- CuCsO2 [Cmcm, No. 63]: PBEsol atomic volume 21.5 A^3/atom; vs experimental value: volume 21.59 Å³/atom (diffraction)
- 33R-SiC [R3m]: PBE calculated band gap 2.06 eV; vs experimental value: band gap 3.0 eV (33R, 4.2 K)